Computed values

Q: What does PBEsol give for carbon substituting for nitrogen (C(N)) in ZrMoN₂ in P6̄m2 (sublattice concentration 1/18)?
A: The average DOS within approximately ±0.4 eV of the Fermi level is 0.520 states/eV per atom.

Q: What does optB88-vdW give for LaNi₂Pt₃ in Cmmm?
A: The mean atomic volume is 17 Å³ per atom.

Q: What does PBEsol give for the (101̄0) surface of NiAs-type molybdenum mononitride (7.5 Å thick film)?
A: The surface formation energy is 1.7 J/m².

Task: estimate the PBEsol result for Sn3CSi8 in Cm (remark: doubtful: the gap is so narrow that the bands may be inverted).
Answer: hole effective mass (harmonic mean over directions) 0.264 m0

Q: What does PBE+D4 give for the (001) surface of KF in Fm-3m (16.0 Å film)?
A: The calculated minimum vertical band gap is 5.357 eV.
When bulk KF (Fm-3m) is measured, the band gap is 10.5 eV.

Task: estimate the r2SCAN result for tetragonal strontium carbide.
Answer: unit-cell edge length a 4.101 Å and c 6.806 Å
Measurements on it find a = 4.11 Å.

Q: What does LDA give for the (110) surface of HfSiO₄ (hafnium silicate) in I4₁/amd (9.3 Å thick film)?
A: The EA is 3.8 eV.

Q: What does PBEsol give for a neutral vacant scandium site (Va(Sc)) (site 2 of 2) in LaSc₂BiO₆ in R3 (supercell size: 30 atoms)?
A: The calculated largest spacing between adjacent energy levels near the Fermi level is 2.566 eV and the calculated gap between the highest occupied and lowest unoccupied levels is 0.201 eV.

Q: What does LDA give for the (110) surface of WAs in I4₁md (4.7 Å thick film)?
A: The work function φ is 4.9 eV.

Q: What does rev-vdW-DF2 give for a freestanding sheet of 3R-niobium disulfide (2-layer)?
A: The cleaving energy is 0.4 J/m².

Task: estimate the r2SCAN result for the (010) surface of InGaN₂ in Cm (6.8 Å thick film).
Answer: calculated band gap 1.1 eV
When In0.5Ga0.5N (alloy, wurtzite, P63mc) is measured, the band gap is 1.75 eV (film, 295 K, optical absorption).

Q: What does PBEsol give for a neutral N interstitial in spinel Sn3N4 in Fd-3m (28-atom cell, Sn-rich) (remark: doubtful)?
A: The formation energy is 3.4 eV.